YbHg2, thin (11-20)-oriented layer, around 10 angstroms thick, outermost mercury swapped out for magnesium
functional: PBEsol
work function: 3.74 eV

La3As2S(100) slab in Immm, film 8.5 angstroms in thickness
functional: PBEsol
work function: 2.95 eV

Fe4Pt3Pd2(100) slab in C2/m, film 8.0 angstroms in thickness
functional: vdW-DF-cx
work function: 4.77 eV

Y3PtGa3Sn2 in P-62m, (10-10) surface, 6.3 Å film
functional: PBEsol
remark: doubtful
work function: 3.47 eV

Co2PtNi3(010) slab in Amm2, film 3.9 angstroms in thickness
functional: PBEsol+SOC
work function: 4.79 eV

Ti2WCo3Ge3(010) slab in Amm2, film 15.7 angstroms in thickness
functional: HSEsol
remark: doubtful
work function: 3.91 eV

Pt8Pd in I4/mmm, (110) surface, 17.6 Å film
functional: r²SCAN
work function: 5.70 eV

NiB(001) slab in Pnma, film 11.8 angstroms in thickness
functional: PBEsol
work function: 4.87 eV

Hf2TiSe6, Hf_Ti^0 in a sheet, 36-atom simulation cell
functional: PBEsol
work function: 5.23 eV

HfNb2CN2(110) slab in I4mm, film 6.7 angstroms in thickness
functional: r²SCAN
work function: 2.81 eV

Os2B3(10-10) slab in P6_3/mmc, film 5.1 angstroms in thickness
functional: BEEF-vdW
work function: 5.42 eV

V2W7(10-10) slab in P-3m1, film 15.2 angstroms in thickness
functional: HSE06
work function: 4.20 eV

YScRhPt(110) slab in P4mm, film 11.7 angstroms in thickness
functional: HSE12s
work function: 3.63 eV

Zr4NbGa3(101) slab in I4/mcm, film 7.0 angstroms in thickness
functional: HSE06
work function: 3.72 eV

La3Bi2Te(11-20) slab in P-3m1, film 4.6 angstroms in thickness
functional: LDA
work function: 3.36 eV

Pd5BiSe2 in I4/mmm, freestanding sheet, 3 layers thick
functional: HSE06+D3(BJ)
work function: 4.95 eV

Pd8CuIn2(100) slab in C2/m, film 20.0 angstroms in thickness
functional: r2SCAN+SOC
work function: 4.41 eV

PuNiC2 in Amm2, (010) surface, 9.0 Å film
functional: rVV10
work function: 4.01 eV

Ir2In5, thin (001)-oriented layer, roughly 11 angstroms thick
functional: HSE06
work function: 4.05 eV

HfZr2MoC4(11-20) slab in R3m, film 8.1 angstroms in thickness
functional: r2SCAN+SOC
work function: 3.43 eV

ordered W0.625Mo0.375(110) slab in P4/mmm, film 8.9 angstroms in thickness
functional: r²SCAN
work function: 4.80 eV

LaIrAl(10-10) slab in P-62m, film 6.1 angstroms in thickness
functional: PBEsol
work function: 2.78 eV

Ni2GaS3(010) slab in Cc, film 5.4 angstroms in thickness
functional: r²SCAN
work function: 5.57 eV

Co(0001) slab in P6/mmm, film 6.4 angstroms in thickness
functional: r²SCAN
work function: 4.81 eV
lab value: Co (hcp, P63/mmc): work function = 5.1 eV ((0001) face, 300 K, photoemission)